First-principles data

When WV in Fd-3m, cubic is calculated with PBEsol, the elastic constant C44 is 59.15 GPa, the Poisson's ratio (Voigt–Reuss–Hill average) is 0.372, the vL (polycrystal) is 5.133 km s⁻¹, the transverse wave speed cT in a polycrystalline solid is 2.319 km s⁻¹ and the elastic-constant Debye temperature TD is 320.3 K.
When hexagonal diamond Si in P6₃/mmc, hexagonal (ε_biax = -2% in the (11-20) plane) is calculated with LDA, the E(ε) − E(0) is 10.71 meV per atom and the average of the two in-plane principal stresses (tension taken as positive) is -4.321 GPa.
When HfZn₂O₄ in C2/m, monoclinic is calculated with r2SCAN (remark: without LO-TO splitting), the highest phonon wavenumber at q = 0 (without LO–TO splitting) is 737 cm⁻¹.
We ran WC on Zn₃Ni in I4/mmm, tetragonal (at the lattice parameters of NiAu₃) and found that its net magnetic moment μ is 0.00 μB/atom.
We ran r2SCAN on Ca4Si2Se7S in Pm (-0.8% biaxial strain in the (100) plane) and found that its V/N is 25.4 Å³ per atom.
We ran MACE-MPA-0 (machine-learned potential) on Ni₃Cu₂La in P6/mmm, hexagonal and found that its lowest ω_opt(Γ) (< 0 if imaginary) is 52.62 cm⁻¹.
When Mo₄Ta in R-3m, rhombohedral is calculated with RPA@r2SCAN, the formation energy per atom is -0.11 eV per atom.
We ran HISS on AlFe₂Si₂ in P-3m1, trigonal and found that its density of electronic states g(E) within roughly 0.2 eV on either side of the Fermi level is 0.664 states/eV per atom.
Experimentally, LiF2H (R-3m) has a formation enthalpy of -942.5 kJ/mol, or -2.442 eV/atom (298.15 K, National Bureau of Standards evaluation of thermochemical data). We ran r2SCAN on LiF2H in P63/mmc and found that its formation energy per atom is -2.46 eV per atom.
We ran rVV10 on FeSi2 in P4/mmm (-1% uniaxial strain along [001]) and found that its lowest ω_opt(Γ) (< 0 if imaginary) is 225.8 cm⁻¹.
We ran r2SCAN on B4NP2As in Cm and found that its me* is 0.37 m0.
We ran PBEsol on In₆P₄AsSb in P3m1, trigonal and found that its lowest ω_opt(Γ) (< 0 if imaginary) is 25.74 cm⁻¹, its average κL at 300 K is 8.245 W/(m K), its basal-plane (⊥ c) lattice thermal conductivity at T = 300 K is 9.878 W/(m K) and its orientation-averaged phonon thermal conductivity at 300 K for isotopically pure material is 8.268 W/(m K).
When CdAlSiN3 in P21 (-3% biaxial strain in the (100) plane) is calculated with PBEsol, the E(ε) − E(0) is 23.10 meV per atom and the average of the two in-plane principal stresses (tension taken as positive) is -10.90 GPa.
We ran rVV10+U on ErPtP in F-43m and found that its V/N is 21.1 Å³ per atom.
We ran HLE16 on BeLi₂Si in F-43m, cubic and found that its average high-frequency dielectric constant is 15.77, its isotropically averaged refractive index n(λ → ∞) is 3.971 and its Δn (ne − no) is 0.000.
We ran r2SCAN on TaScBa₂O₆ in P4/mmm, tetragonal and found that its me* is 0.63 m0.
When PbAg₂Te₃ in Imm2, orthorhombic is calculated with PBEsol+D3(BJ), the density of electronic states g(E) within roughly 0.2 eV on either side of the Fermi level is 0.384 states/eV per atom.
We ran r2SCAN+D3(BJ)-ATM on AlCdCuSe₃ in Cm, monoclinic (remark: doubtful) and found that its directional harmonic mean hole mass ⟨1/mh*⟩⁻¹ is 0.348 m0.
When ErSi₂ in P6/mmm, hexagonal is calculated with PBEsol (remark: not the ground state; without LO-TO splitting), the highest phonon wavenumber at q = 0 (without LO–TO splitting) is 450 cm⁻¹.
We ran r2SCAN on NiAu₅ in P4/mmm, tetragonal and found that its density of electronic states g(E) within roughly 0.2 eV on either side of the Fermi level is 0.431 states/eV per atom.
We ran SevenNet-0 (machine-learned potential) on SnPbGe3Si3 in Pm (+0.8% biaxial strain in the (001) plane) and found that its lowest ω_opt(Γ) (< 0 if imaginary) is 41.22 cm⁻¹.
We ran PBEsol on BiSbIn₂S₆ in Pm, monoclinic and found that its G_Hill is 13.89 GPa, its Young's modulus (Voigt–Reuss–Hill average) is 35.27 GPa, its highest Γ-point phonon frequency of the simulation cell is 293.6 cm⁻¹, its energy of mixing ΔE_mix (reference states: BiInS₃ and SbInS₃, both in space group P21/m) is 0.320 meV per atom, its Poisson's ratio (Voigt–Reuss–Hill average) is 0.270 and its vL (polycrystal) is 2.948 km s⁻¹.
When AlSr₂AsO₆ in Fm-3m, cubic (+2% [111] uniaxial strain) is calculated with r2SCAN, the E(ε) − E(0) is 5.122 meV per atom and the applied uniaxial stress (σ > 0 for tension) is 7.550 GPa.
We ran PBEsol on HgZn2S3 in P63mc (remark: doubtful) and found that its static dielectric constant κ is 11.7.
We ran PET-OMat-S (machine-learned potential) on InGa2B2As5 in R3m (at 3 GPa) (remark: without LO-TO splitting) and found that its highest phonon wavenumber at q = 0 (without LO–TO splitting) is 631 cm⁻¹.
When Ga₂InP₃ in I-4m2, tetragonal (P = 8 GPa) is calculated with LDA, the calculated VBM–CBM gap is 1.26 eV.
We ran PBEsol on ordered BeSnP₁.₅As₀.₅ in C2, monoclinic (remark: doubtful) and found that its static dielectric constant κ is 13.8.
When HgMg4STe4 in R3m is calculated with HSE06, the V/N is 31.7 Å³ per atom.
We ran HSE06 on ordered TiIn₀.₅Ga₀.₅ in P4/mmm, tetragonal (remark: doubtful: it includes the strain energy of another functional's geometry) and found that its formation energy per atom is -0.38 eV per atom.
In the lab, AlSb (zincblende, F-43m) shows a band gap of 1.6 eV (0 K). We ran DD-PBE0 on wurtzite AlSb and found that its calculated VBM–CBM gap is 1.40 eV.
When Pd₄LaSrAs₄ in Cmmm, orthorhombic is calculated with WC (remark: doubtful: it includes the strain energy of another functional's geometry), the formation energy per atom is -0.86 eV per atom.
We ran LDA on Zn₃BeTe₄ in P-4m2, tetragonal (ε_biax = -1.2% in the (100) plane) and found that its V/N is 25.3 Å³ per atom.